Calculated properties

1. SiGe₇ in Cm, monoclinic, neutral Ge-site vacancy (VGe) (site 6 of 7), cell size N_atoms = 32: MS2 density of states within about 0.4 eV of the Fermi level 0.138 states/eV per atom
2. NaLiSn₄As₄ in P2/m, monoclinic: PBE volume 26 Å³/atom
3. MgPb in C2/m: r2SCAN+rVV10 density of states within about 0.2 eV of the Fermi level 0.421 states/eV per atom, mean Fermi velocity 9.702 10⁵ m/s
4. SiGe in Ama2, (100) surface, 9.8 Å film, hydrogen-capped: SCAN calculated band gap 1.2 eV; vs measured: Si0.5Ge0.5 (alloy, amorphous): optical gap = 1.45 eV (film, hydrogenated a-Si,Ge:H, about 50 at.% Ge, glow discharge, Tauc plot)
5. SiC7 in P-43m: MEAM (force field) volume 6 Å³/atom
6. Sn3Si3N8 in Pm, Al substituting for Si (site 1 of 3), 1 in 6: r²SCAN lattice constant a 8.261 Å, lattice constant b 3.153 Å, lattice constant c 8.090 Å, mean distance from the doped site to its 4 nearest neighbours 1.858 Å, change in volume per atom 0.254 %
7. Ba₂CaZr₃O₉ in Amm2, orthorhombic: HSE06@PBE calculated band gap 5.2 eV
8. Mg2TeS in P-4m2, neutral F interstitial, 32-atom cell: r2SCAN+D4 calculated widest gap near the Fermi level 2.301 eV, calculated gap between filled and empty levels 0.000 eV
9. (100)-oriented zirconium oxide surface in Pca2₁, orthorhombic, slab thickness = 10.5 Å: PBE (remark: doubtful: it includes the strain energy of another functional's geometry) surface energy 1.1 J/m2; vs measured: ZrO2 (amorphous): mean surface energy = 0.7 J/m² (surface enthalpy, derived from experimental data)
10. (112̄0)-oriented K₄ZnP₂ surface in R3̄m, rhombohedral, slab thickness = 8.5 Å: HSE06@PBE electron affinity 2.3 eV
11. Sn₃Pb₅S₂Se₂Te₄ in P1, triclinic: PBEsol formation energy -0.4 eV/atom
12. InGa₃Se₂S₂ in P3m1, trigonal, P replacing Se (PSe) (site 1 of 2), 1-in-8 replacement: PBE+D3(BJ) (remark: doubtful: the moment doesn't fit the electron count, so bands are partly filled on this k-mesh) net spin moment of the cell 0.556 μB, largest spin moment on one atom 0.057 μB
13. karrooite (magnesium dititanate) in Cmcm, orthorhombic, (001) surface, slab thickness = 15.0 Å: LDA+U (remark: doubtful: it includes the strain energy of another functional's geometry) surface energy 1.7 J/m2
14. AuIn2Sb2 in P2/c: PBEsol volume 24 Å³/atom
15. (112̄0)-oriented Pb₃C₂Ge surface in P3m1, trigonal, slab thickness = 6.0 Å: LDA (remark: doubtful: it includes the strain energy of another functional's geometry) surface energy -0.1 J/m2
16. InAlPAs in Pmm2, orthorhombic: r²SCAN volume 24 Å³/atom
17. (001)-oriented gamma-tin(II) fluoride surface in P4₁2₁2, tetragonal, slab thickness = 6.1 Å: PBE (remark: doubtful: it includes the strain energy of another functional's geometry) surface energy 0.4 J/m2
18. Sc₄AlInN₆ in Pm, monoclinic: PBEsol mean distance from In to its 6 nearest neighbours 2.273 Å, mean distance from Al to its 6 nearest neighbours 2.159 Å
19. (100)-oriented baddeleyite-type titania surface, slab thickness = 4.7 Å: PET-MAD-S 1.6 (machine-learned potential) surface energy 1.1 J/m2; vs measured: TiO2 (rutile, P42/mnm): mean surface energy = 2.2 J/m² (calorimetry)
20. bismuth triselenide in C2/m, monoclinic: LDA volume 27 Å³/atom; vs measured: Bi2Se3 (R-3m): volume = 28.38 Å³/atom (diffraction)
21. CdZn₇S₈ in P3m1, trigonal, Li replacing Cd (LiCd), 1-in-4 replacement: MACE-MPA-0 (machine-learned potential) substitution energy -0.8 eV
22. La₂MgIn₉ in P3̄m1, trigonal: PET-OMAD-S (machine-learned potential) shear modulus (Hill average) 8.07 GPa, Young's modulus (Hill average) 22.86 GPa, highest zone-centre vibration of the computed cell 176.1 cm⁻¹, energy of mixing from LaIn3 and MgIn3 in the Pm-3m structure 5.047 meV/atom, Poisson's ratio (Hill average) 0.416, longitudinal speed of sound in a polycrystal 2.773 km/s
23. (101̄0)-oriented ruthenium metal surface, slab thickness = 9.4 Å: PBE work function 4.8 eV; vs measured: work function = 4.6 eV (single crystal, (10-10) face, recommended from several methods)
24. Ag₂Ga₂Se₃S in C2, monoclinic: PBEsol density 5.561 g/cm³, mean distance to the nearest neighbour 2.389 Å, lattice constant a 12.32 Å, lattice constant b 5.906 Å, lattice constant c 5.792 Å, β of the conventional cell 117.9 °
25. L12 TaCo₃ in Pm3̄m, cubic: SevenNet-0 (machine-learned potential) formation energy -0.2 eV/atom
26. (110)-oriented CsCl-type AuZn surface, slab thickness = 13.5 Å: r²SCAN density of states within about 0.2 eV of the Fermi level 0.290 states/eV per atom
27. (110)-oriented WNi₄ surface in I4/m, tetragonal, slab thickness = 12.0 Å: vdW-DF (remark: doubtful: it includes the strain energy of another functional's geometry) surface energy 2.6 J/m2
28. Al₄InGaN₆ in Cm, monoclinic: PBEsol density 4.600 g/cm³, mean distance to the nearest neighbour 1.913 Å, lattice constant a 5.522 Å, lattice constant b 9.575 Å, lattice constant c 5.141 Å, β of the conventional cell 90.06 °
29. (101̄0)-oriented C14 Laves phase Be₂Cr surface, slab thickness = 10.9 Å: PBE (remark: doubtful) surface energy 3.4 J/m2
30. CdZnTe₂ in P1, triclinic, neutral Zn-site vacancy (VZn) (site 1 of 2), cell size N_atoms = 32: r²SCAN mean outward shift of the defect site's first shell of neighbours -0.121 Å, largest shift of a host atom 0.174 Å
31. TaNbAsP in Imm2: PBE density of states within about 0.2 eV of the Fermi level 0.159 states/eV per atom
32. In₂GaAl₂As₅ in R3m, rhombohedral: PBEsol volume 25 Å³/atom